Calculated properties

Within PBEsol+D3(BJ), InAuCu2 [F-43m] is found to have an average volume per atom of 14.8 A^3/atom.
Within SCAN, Al2BN3 [P3m1] is found to have an average volume per atom of 8.9 A^3/atom.
Within CHGNet 0.3.0 (machine-learned potential), BST50 [Pm] (ε_biax = +2.4% in the (001) plane) is found to have an average volume per atom of 13.2 A^3/atom.
Within DFT-LDA, niobium phosphide [I41md] is found to have an average volume per atom of 15.3 A^3/atom.
Bi4Ga4CdNi [C222] was studied in PET-OMat-S (machine-learned potential), where its average volume per atom equals 25.7 A^3/atom.
Within rVV10, Ti4S2Se3Te3 [P3m1] is found to have an average volume per atom of 24.0 A^3/atom.
InNi4 [P-6m2] was studied in GGA-PBEsol, where its average volume per atom equals 12.6 A^3/atom.
Within PET-OMat-S (machine-learned potential), Co9WTa2 [R3m] (uniaxial strain ∥ [11-20]: +1.5%) is found to have an average volume per atom of 11.9 A^3/atom.
As measured, SiO2 (P63/mmc) has a volume of 15.23 Å³/atom (diffraction). beta-tridymite SiO2 [P63/mmc] was studied in PET-MAD-S 1.6 (machine-learned potential), where its average volume per atom equals 16.9 A^3/atom.
TiOF [R-3m] was studied in GGA-PBE, where its average volume per atom equals 10.4 A^3/atom.
Within r2SCAN+rVV10, AlBiO3 [R-3c] (at a pressure of 2.5 GPa) is found to have an average volume per atom of 10.5 A^3/atom.
Within GGA-PBEsol, ordered WGe0.8Si1.2 [Cm] (ε_biax = -2% in the (001) plane) is found to have an average volume per atom of 13.5 A^3/atom.
Experimentally, unstrained InMnNi2 (Fm-3m) has a volume of 14.01 Å³/atom (diffraction). Heusler InMnNi2 (ε_biax = -0.8% in the (001) plane) was studied in GGA-PBE, where its average volume per atom equals 13.8 A^3/atom.
In experiments on RuTi (Pm-3m), the volume is 14.47 Å³/atom (diffraction). B2 RuTi [Pm-3m] was studied in GGA-PBEsol, where its average volume per atom equals 14.2 A^3/atom.
Within SevenNet-l3i5 (machine-learned potential), GaRuFe2 [Fm-3m] is found to have an average volume per atom of 13.1 A^3/atom.
Within MACE-MPA-0 (machine-learned potential), GaInSe3 [R3c] is found to have an average volume per atom of 24.6 A^3/atom.
AlIn2PSb2 [Cm] was studied in GGA-PBEsol, where its average volume per atom equals 29.4 A^3/atom.
When Si (Fd-3m) is measured, the volume is 20.02 Å³/atom (298 K, diffraction). silicon was studied in PET-OMat-S (machine-learned potential), where its average volume per atom equals 20.4 A^3/atom.
Within GGA-PBEsol, LuGaO3 [P63/mmc] (-0.5% biaxial strain in the (0001) plane) is found to have an average volume per atom of 11.6 A^3/atom.
Within GGA-PBEsol, TiAlSnLaO6 [F-43m] (uniaxial strain ∥ [001]: -3.6%) is found to have an average volume per atom of 11.2 A^3/atom.
Within PET-OMAD-S (machine-learned potential), PbSi3C4 [Amm2] (ordered, space group Imm2) is found to have an average volume per atom of 12.1 A^3/atom.
PbBeSSe [R3m] was studied in AM05 (remark: doubtful: it relaxed to a cell whose proportions differ from the given one's by over 8%), where its average volume per atom equals 22.5 A^3/atom.
Within GGA-PBE, AlMnLa2O6 [R-3] is found to have an average volume per atom of 11.7 A^3/atom.
In the lab, unstrained MgSO4 (Cmcm) shows a volume of 10.96 Å³/atom (4 K, diffraction). magnesium sulphate [Cmcm] (uniaxial strain ∥ [010]: -1.5%) was studied in GGA-PBEsol, where its average volume per atom equals 10.9 A^3/atom.
GaInBSb3 [Cm] (uniaxial strain ∥ [010]: -1%) was studied in GGA-PBE, where its average volume per atom equals 27.4 A^3/atom.
Within PET-OMat-S (machine-learned potential), NiRuGeSi [P21/m] (ε_biax = +3% in the (010) plane) is found to have an average volume per atom of 14.1 A^3/atom.
Within GGA-PBE, Ba2HfNbO6 [P4/mmm] is found to have an average volume per atom of 14.5 A^3/atom.
Experimentally, NaGaO2 (Pna21) has a volume of 13.12 Å³/atom (diffraction). Within MACE-MPA-0 (machine-learned potential), sodium gallate [R-3m] is found to have an average volume per atom of 10.7 A^3/atom.
AlInN2 [R-3m] was studied in PET-OMAD-S+D3(BJ) (machine-learned potential), where its average volume per atom equals 10.1 A^3/atom.
Within GFN1-xTB (tight binding), SiGe [I-4m2] is found to have an average volume per atom of 17.9 A^3/atom.
ordered Sn0.25Si0.75O2 [Immm] (ε_biax = +3% in the (010) plane) was studied in GGA-PBEsol, where its average volume per atom equals 9.4 A^3/atom.
CdSn2ZnO4 [Pmm2] (at 9 GPa) was studied in PBE+D3(BJ), where its average volume per atom equals 13.9 A^3/atom.